First-principles data

* PtTe2 (space group P-3m1), at 1.5 GPa: PBE+D3(BJ) volume 23.6 Å³/atom; vs measured: PtTe2 (P-3m1) at ambient pressure: volume 24.43 Å³/atom (diffraction)